Computed values

B2 MgAg (space group Pm-3m, no. 221), +2.4% biaxial strain in the (110) plane, other dimensions held / r²SCAN / calculated energy gap: 0.00 eV [observed: unstrained MgAg (Pm-3m): band gap 0 eV (metallic, no gap)]
AgAl (space group P63/mmc, no. 194) / PET-OMAD-S (machine-learned potential) / bulk elastic modulus: 112 GPa
TiTaN2 (space group P-3m1, no. 164) / r²SCAN / ΔEf: -1.35 eV/atom
GaAs, at 1.5 GPa / GGA-PBEsol / a-axis lattice constant: 5.623 angstrom / theoretical density: 5.405 g/cc / nearest-neighbor distance averaged over all atoms: 2.435 angstrom / smallest first-neighbour distance of arsenic: 2.435 angstrom / longest As–X distance (X = first-shell neighbor): 2.435 angstrom / relative volume change: -2.010 % [observed: GaAs (F-43m): a = 5.65 Å (unstrained); GaAs (zincblende, F-43m) at ambient pressure: density 5.316 g/cm³ (300 K)]
RuPtAgGa (space group F-43m, no. 216), on the lattice of RuPtAgAl / GGA-PBEsol (remark: without LO-TO splitting) / ω_max(Γ): 217 cm⁻¹
GaP / LDA / atomic volume: 19.7 A^3/atom [observed: volume 20.24 Å³/atom (diffraction)]
hexagonal WC / PET-OMat-S (machine-learned potential) / atomic volume: 10.6 A^3/atom [observed: volume 10.38 Å³/atom (diffraction)]
rock-salt TaC (space group Fm-3m, no. 225), at 16 GPa / r²SCAN / electron-phonon coupling strength λ: 0.833 / mean free path of electrons at 300 K: 4.595 nm [observed: TaC (Fm-3m) at ambient pressure: electron–phonon coupling constant 0.62]